We ran LDA on wurtzite zinc sulfide in P6₃mc (biaxial ε_∥ = +2.25%, (0001) plane) and found that its volume is 19.3 Å³ per atom. Experiment gives unstrained ZnS (P63mc) a volume of 19.81 Å³/atom (diffraction).
When CuAl in P6̄m2 is calculated with optB88-vdW, the volume is 14.0 Å³ per atom. Experimentally, CuAl (C2/m) has a volume of 14.03 Å³/atom (diffraction).
We ran PBE on hcp Y in P63/mmc and found that its volume is 32.8 Å³ per atom. In the lab, Y (P63/mmc) shows a volume of 33.01 Å³/atom (diffraction).
When rutile GeO2 in P42/mnm is calculated with PBE, the volume is 9.8 Å³ per atom. In experiments on it, the volume is 9.21 Å³/atom (diffraction).
We ran PET-OMAD-S (machine-learned potential) on B1 scandium nitride (+2% [001] uniaxial strain) and found that its volume is 11.3 Å³ per atom. Measurements on unstrained ScN (Fm-3m) find a volume of 10.94 Å³/atom (diffraction).
When W₂CoB₂ in Immm is calculated with r²SCAN, the volume is 10.2 Å³ per atom. In the lab, W2CoB2 (Immm) shows a volume of 10.26 Å³/atom (diffraction).
We ran MACE-MPA-0 (machine-learned potential) on NaSbN₂ in R3̄m and found that its volume is 12.9 Å³ per atom.
When ReC2 in P63/mmc is calculated with PBEsol, the volume is 9.4 Å³ per atom.
When KCuTe in P4/nmm is calculated with r²SCAN, the volume is 27.1 Å³ per atom. As measured, KCuTe (P63/mmc) has a volume of 28.57 Å³/atom (diffraction).
We ran PBE on TaTiMoP₃ in P3m1 and found that its volume is 15.3 Å³ per atom.
We ran GFN1-xTB (tight binding) on altaite (lead telluride) (biaxial ε_∥ = +0.5%, (001) plane) and found that its volume is 30.5 Å³ per atom. When unstrained PbTe (Fm-3m) is measured, the volume is 33.73 Å³/atom (diffraction).
We ran PBEsol+U on ZnSiN₂ (zinc silicon nitride) in P3m1 (biaxial ε_∥ = -2%, (0001) plane) and found that its volume is 9.9 Å³ per atom.
When rock-salt tantalum carbide in Fm3̄m (biaxial ε_∥ = +1.6%, (001) plane) is calculated with r²SCAN, the volume is 11.4 Å³ per atom. Measurements on unstrained TaC (Fm-3m) find a volume of 11.04 Å³/atom (diffraction).
When ordered Sn₀.₂₅Si₀.₇₅ in P4̄m2 (biaxial ε_∥ = +1.5%, (001) plane) is calculated with GFN1-xTB (tight binding), the volume is 24.4 Å³ per atom.
We ran PBEsol on RuNbCN in R3m and found that its volume is 10.5 Å³ per atom.
We ran PBEsol on face-centered cubic platinum (biaxial ε_∥ = +1.5%, (001) plane) and found that its volume is 15.1 Å³ per atom. In the lab, unstrained Pt (Fm-3m) shows a volume of 15.08 Å³/atom (diffraction).